How well do first-principles methods describe Ho2HgO4 (C2/m)?

Volume
- calculated, r2SCAN: 14.52 Å³/atom
- expt.: 14.80 Å³/atom (diffraction)